Crystal; Symmetry; Case; Theory; Remark; Result; expt.
PtAg5; P-62m; -; DFT (r2SCAN); -; "phonon-limited basal-plane resistivity at 300 K 2.758 μΩ·cm; phonon-limited resistivity along the c axis at 300 K 3.054 μΩ·cm; electron-phonon coupling constant λ 0.124; electron MFP at 300 K 40.06 nm"; -
InSc4C2S; P-6m2; -; DFT (r2SCAN); -; "phonon-limited basal-plane resistivity at 300 K 24.84 μΩ·cm; phonon-limited resistivity along the c axis at 300 K 5600 μΩ·cm; electron-phonon coupling constant λ 0.292; electron MFP at 300 K 13.42 nm"; -
Zr3RhAl3Sn2; P-62m; -; DFT-PBEsol; doubtful; "phonon-limited basal-plane resistivity at 300 K 232.2 μΩ·cm; phonon-limited resistivity along the c axis at 300 K 477.1 μΩ·cm; electron-phonon coupling constant λ 3.732; electron MFP at 300 K 1.017 nm"; -
LaPt2PdSi2; P-3m1; -; DFT (r2SCAN); -; "phonon-limited basal-plane resistivity at 300 K 13.52 μΩ·cm; phonon-limited resistivity along the c axis at 300 K 231.3 μΩ·cm; electron-phonon coupling constant λ 0.488; electron MFP at 300 K 11.06 nm"; -
Al8Zr3La; P3m1; -; DFT-PBEsol; doubtful; "phonon-limited basal-plane resistivity at 300 K 48.98 μΩ·cm; phonon-limited resistivity along the c axis at 300 K 51.51 μΩ·cm; electron-phonon coupling constant λ 0.215; electron MFP at 300 K 6.609 nm"; -
AlB2-type MgB2; -; -; DFT-PBEsol; doubtful; "phonon-limited basal-plane resistivity at 300 K 5.907 μΩ·cm; phonon-limited resistivity along the c axis at 300 K 5.588 μΩ·cm; electron-phonon coupling constant λ 0.593"; resistivity = 9.6 μΩ cm (polycrystal, 300 K), resistivity = 10 μΩ cm (AlB2 type, 300 K, clean sample), electron–phonon coupling constant = 0.9 (by McMillan's formula, from measured Tc and average phonon energy, mu* = 0.1 assumed)
CuMoZrHf; P4mm; -; DFT (r2SCAN); -; "phonon-limited basal-plane resistivity at 300 K 29.31 μΩ·cm; phonon-limited resistivity along the c axis at 300 K 28.39 μΩ·cm; electron-phonon coupling constant λ 0.637; electron MFP at 300 K 3.771 nm"; -
Sc4SiGeS2; I-4m2; -; DFT (r2SCAN); -; "phonon-limited basal-plane resistivity at 300 K 25.40 μΩ·cm; phonon-limited resistivity along the c axis at 300 K 23.46 μΩ·cm; electron-phonon coupling constant λ 0.140; electron MFP at 300 K 18.26 nm"; -
AgPd; P4/nmm; 4 + 4 superlattice; DFT (r2SCAN); -; "phonon-limited basal-plane resistivity at 300 K 10.18 μΩ·cm; phonon-limited resistivity along the c axis at 300 K 16.62 μΩ·cm; electron-phonon coupling constant λ 0.509; electron MFP at 300 K 15.09 nm"; -
NbHf2Ge; P4/mmm; -; DFT (r2SCAN); -; "phonon-limited basal-plane resistivity at 300 K 31.99 μΩ·cm; phonon-limited resistivity along the c axis at 300 K 47.89 μΩ·cm; electron-phonon coupling constant λ 0.551; electron MFP at 300 K 3.788 nm"; -
W3TiN4; P-6m2; -; DFT-PBEsol; -; "phonon-limited basal-plane resistivity at 300 K 19.04 μΩ·cm; phonon-limited resistivity along the c axis at 300 K 180.4 μΩ·cm; electron-phonon coupling constant λ 0.652; electron MFP at 300 K 3.853 nm"; -
Ti2Ge; I4/mcm; -; DFT (r2SCAN); -; "phonon-limited basal-plane resistivity at 300 K 40.44 μΩ·cm; phonon-limited resistivity along the c axis at 300 K 17.67 μΩ·cm; electron-phonon coupling constant λ 0.300; electron MFP at 300 K 7.157 nm"; -
Al8CuAgW2; P312; -; DFT (r2SCAN); -; "phonon-limited basal-plane resistivity at 300 K 126.0 μΩ·cm; phonon-limited resistivity along the c axis at 300 K 132.3 μΩ·cm; electron-phonon coupling constant λ 0.921; electron MFP at 300 K 1.923 nm"; -
BaPd2Si; R-3m; -; DFT (r2SCAN); -; "phonon-limited basal-plane resistivity at 300 K 12.60 μΩ·cm; phonon-limited resistivity along the c axis at 300 K 175.5 μΩ·cm; electron-phonon coupling constant λ 0.514; electron MFP at 300 K 6.349 nm"; -
Ti2HfC; P63/mmc; on the lattice of Ti2AlC; DFT-PBEsol; -; "phonon-limited basal-plane resistivity at 300 K 24.32 μΩ·cm; phonon-limited resistivity along the c axis at 300 K 40.93 μΩ·cm; electron-phonon coupling constant λ 0.841; electron MFP at 300 K 6.109 nm"; -
beta-Nb2N; P-31m; -; DFT (r2SCAN); -; "phonon-limited basal-plane resistivity at 300 K 36.93 μΩ·cm; phonon-limited resistivity along the c axis at 300 K 26.97 μΩ·cm; electron-phonon coupling constant λ 0.446; electron MFP at 300 K 4.974 nm"; "Nb2N (phase not stated): resistivity = 142 μΩ cm (293 K); Nb2N (β, hexagonal close-packed, P63/mmc): resistivity = 142 μΩ cm"
NbZrSi2As2; P4mm; -; DFT (r2SCAN); -; "phonon-limited basal-plane resistivity at 300 K 18.27 μΩ·cm; phonon-limited resistivity along the c axis at 300 K 72.52 μΩ·cm; electron-phonon coupling constant λ 0.380; electron MFP at 300 K 9.881 nm"; -
CoRuCaAs2; I-4m2; -; DFT (r2SCAN); -; "phonon-limited basal-plane resistivity at 300 K 48.17 μΩ·cm; phonon-limited resistivity along the c axis at 300 K 49.27 μΩ·cm; electron-phonon coupling constant λ 0.596; electron MFP at 300 K 3.933 nm"; -
Al6PdLu2; P-3m1; -; DFT (r2SCAN); -; "phonon-limited basal-plane resistivity at 300 K 29.27 μΩ·cm; phonon-limited resistivity along the c axis at 300 K 28.31 μΩ·cm; electron-phonon coupling constant λ 0.481; electron MFP at 300 K 6.204 nm"; -
Rh4VMg3; P4/mmm; -; DFT (r2SCAN); -; "phonon-limited basal-plane resistivity at 300 K 10.39 μΩ·cm; phonon-limited resistivity along the c axis at 300 K 6.359 μΩ·cm; electron-phonon coupling constant λ 0.143; electron MFP at 300 K 21.17 nm"; -
PtV2Ti2; I4/mmm; -; DFT (r2SCAN); -; "phonon-limited basal-plane resistivity at 300 K 30.96 μΩ·cm; phonon-limited resistivity along the c axis at 300 K 67.30 μΩ·cm; electron-phonon coupling constant λ 0.680; electron MFP at 300 K 2.848 nm"; -
AlGaNAs; P3m1; under 3 GPa; DFT-PBEsol; -; "phonon-limited basal-plane resistivity at 300 K 35.17 μΩ·cm; phonon-limited resistivity along the c axis at 300 K 47.39 μΩ·cm; electron-phonon coupling constant λ 0.297; electron MFP at 300 K 13.94 nm"; -
Al5CoY; P4/mmm; -; DFT (r2SCAN); -; "phonon-limited basal-plane resistivity at 300 K 7.672 μΩ·cm; phonon-limited resistivity along the c axis at 300 K 25.14 μΩ·cm; electron-phonon coupling constant λ 0.195; electron MFP at 300 K 18.70 nm"; -
ZrScP; P4/nmm; lattice fixed to that of ScTiP; DFT-PBEsol; -; "phonon-limited basal-plane resistivity at 300 K 30.89 μΩ·cm; phonon-limited resistivity along the c axis at 300 K 46.59 μΩ·cm; electron-phonon coupling constant λ 0.419; electron MFP at 300 K 4.408 nm"; -
Al3Cu2Sr; P6/mmm; lattice fixed to that of SrAg2Al3; DFT-PBEsol; -; "phonon-limited basal-plane resistivity at 300 K 16.74 μΩ·cm; phonon-limited resistivity along the c axis at 300 K 12.45 μΩ·cm; electron-phonon coupling constant λ 0.366; electron MFP at 300 K 10.46 nm"; -
ZnYSi; I41md; lattice fixed to that of LaZnSi; DFT-PBEsol; -; "phonon-limited basal-plane resistivity at 300 K 37.73 μΩ·cm; phonon-limited resistivity along the c axis at 300 K 35.26 μΩ·cm; electron-phonon coupling constant λ 0.474; electron MFP at 300 K 5.005 nm"; -
Al2LaYSi2; P-3m1; lattice fixed to that of CaLaAl2Si2; DFT-PBEsol; -; "phonon-limited basal-plane resistivity at 300 K 22.31 μΩ·cm; phonon-limited resistivity along the c axis at 300 K 38.47 μΩ·cm; electron-phonon coupling constant λ 0.174; electron MFP at 300 K 13.45 nm"; -
Ga2CuLaMg; I-4m2; -; DFT (r2SCAN); -; "phonon-limited basal-plane resistivity at 300 K 22.25 μΩ·cm; phonon-limited resistivity along the c axis at 300 K 17.96 μΩ·cm; electron-phonon coupling constant λ 0.416; electron MFP at 300 K 7.875 nm"; -
Al3Pd2RuZr3; P-62m; -; DFT (r2SCAN); -; "phonon-limited basal-plane resistivity at 300 K 69.74 μΩ·cm; phonon-limited resistivity along the c axis at 300 K 28.65 μΩ·cm; electron-phonon coupling constant λ 0.415; electron MFP at 300 K 3.833 nm"; -
Ti2InN; R3m; -; DFT-PBEsol; -; "phonon-limited basal-plane resistivity at 300 K 25.61 μΩ·cm; phonon-limited resistivity along the c axis at 300 K 70.72 μΩ·cm; electron-phonon coupling constant λ 0.390; electron MFP at 300 K 6.066 nm"; -
NiYSiN; P4/nmm; -; DFT (r2SCAN); -; "phonon-limited basal-plane resistivity at 300 K 24.07 μΩ·cm; phonon-limited resistivity along the c axis at 300 K 37.77 μΩ·cm; electron-phonon coupling constant λ 0.333; electron MFP at 300 K 6.734 nm"; -
Al7Ag; P4/mmm; -; DFT (r2SCAN); -; "phonon-limited basal-plane resistivity at 300 K 4.465 μΩ·cm; phonon-limited resistivity along the c axis at 300 K 5.925 μΩ·cm; electron-phonon coupling constant λ 0.457; electron MFP at 300 K 14.30 nm"; -